[PET-OMAD-S+D3(BJ) (machine-learned potential)] WMo2Si6 (C222): shear modulus (Hill average) = 148.5 GPa, Young's modulus (Hill average) = 364.5 GPa, Poisson's ratio (Hill average) = 0.227, longitudinal speed of sound in a polycrystal = 7.333 km/s, transverse speed of sound in a polycrystal = 4.356 km/s, elastic Debye temperature = 613.4 K
[MACE-MPA-0 (machine-learned potential)] Sr2HfTiO6 (I4/m), P substituting for O (4-fold site), 1 in 24: substitution energy = 7.29 eV
[SevenNet-l3i5 (machine-learned potential)] Hf3As2 (hafnium arsenide) (C2/m, monoclinic): volume = 19.6 Å³ per atom
[PBE+D3(BJ)] YCl3 (yttrium chloride) (C2/m, monoclinic): mean electronic relative permittivity = 2.934
[r²SCAN] Pb3CdTe4 (lead cadmium telluride) (R-3m, rhombohedral), (11-20) slab, 11.2 Å film (remark: doubtful: it includes the strain energy of another functional's geometry): surface energy = 0.32 J/m²
[PET-MAD-S 1.6 (machine-learned potential)] AsNbPTa(100) (Imm2, orthorhombic), 6.7 Å film: surface energy = 2.49 J/m²
[PBEsol] Nb-W-Mo compound Nb2WMo2 (C2/m, monoclinic): density of states within about 0.2 eV of the Fermi level = 0.533 states/eV per atom
[rigid-ion Morse (force field)] Co2TiSnO6 (cobalt titanium tin oxide) (R3, rhombohedral): bulk modulus = 148 GPa
[LAK] HfS2Se2Sn, 2D sheet: ionization potential = 6.54 eV
[MS2] GeSiTi(100) (Fdd2, orthorhombic), 7.3 Å film (remark: doubtful: it includes the strain energy of another functional's geometry): surface energy = 2.03 J/m²
[PBEsol] hexagonal NiSe (P63/mmc), (10-10) surface, 9.5 Å film: surface energy = 0.65 J/m²
[RPBE] Ga2O3, (100) film, about 12 Å thick: calculated smallest direct gap = 2.269 eV
[PBEsol] InAs, (110) film, about 11 Å thick, with N for the outermost As: work function = 4.59 eV
[PBEsol] tetragonal O3W(100) (P4/ncc, tetragonal), 5.2 Å film: calculated band gap = 2.72 eV [measured: bulk O3W (P21/c): band gap 2.76 eV]
[SevenNet-l3i5+D3(BJ) (machine-learned potential)] BrClN2Zr2 (R3m, rhombohedral), 2D sheet, 1 layer: cleavage energy = 0.29 J/m²
[PBEsol] WMoO6 (tungsten molybdenum oxide) (P4mm, tetragonal), neutral Mo vacancy, 32-atom cell (remark: doubtful): net spin moment of the cell = 4 μB
[HSE06@PBE] MoSSe (C2/m), sheet, 2 layers: calculated band gap = 1.66 eV [measured: MoSSe (P3m1): band gap 1.96 eV (film, 1 layer, 13 K, scanning tunnelling spectroscopy)]
[r²SCAN] Zn-Pb compound ZnPb (Pm-3m, cubic) (remark: doubtful: it includes the strain energy of another functional's geometry): formation energy = 0.24 eV per atom
[PBE] TiSnSe4 (titanium tin selenide) (Imma, orthorhombic), (110) slab, 7.8 Å film: electron affinity = 5.42 eV
[MACE-MPA-0 (machine-learned potential)] CsYHgS3 (cesium yttrium mercury sulfide) (Cmcm, orthorhombic): formation energy = -1.29 eV per atom
[LDA] Co-Ni compound CoNi2 (P-3m1, trigonal), (0001) slab, 12.0 Å film: work function = 5.30 eV
[PBEsol] CdH2I3ORb (Cc, monoclinic): lattice constant a = 10.88 Å, lattice constant b = 10.26 Å, lattice constant c = 8.556 Å
[PBE0@PBE] MgO (magnesium oxide) (Fm-3m, cubic), (110) slab, 12.0 Å film: electron affinity = 2.01 eV [measured: MgO (Fm-3m): electron affinity 1 eV]
[PBE] IrNiGe2 (iridium nickel germanide) (Pmn21, orthorhombic), (100) slab, 5.4 Å film: surface energy = 1.51 J/m²
[r²SCAN] CdI2-type I2Mg, 2D sheet, 3 layers: electron affinity = 2.50 eV
[SevenNet-0 (machine-learned potential)] fluorite-type NiSi2(110), 5.8 Å film: surface energy = 0.87 J/m²
[PBEsol] merenskyite (PdTe2), (10-10) slab, 3.5 Å film (remark: doubtful: the gap is so narrow that the bands may be crossed or inverted): calculated smallest direct gap = 1.000 eV
[rev-vdW-DF2] GeSb2S2Te2 (R3m) (remark: doubtful): hole mass (harmonic mean over directions) = 0.955 m_e
[LDA] Sn4S7Se (P3m1), P substituting for S (site 3 of 7), 1 in 21: net spin moment of the cell = 1 μB, largest spin moment on one atom = 0.556 μB
[PBEsol] WN (tungsten nitride) (P63/mmc, hexagonal), neutral H interstitial, 36-atom cell: largest shift of a host atom = 0.082 Å
[vdW-DF-cx] GeSiW (I4mm, tetragonal): density of states within about 0.4 eV of the Fermi level = 0.189 states/eV per atom
[LAK] ZrSSe (C2/m), sheet, 2 layers: electron affinity = 5.21 eV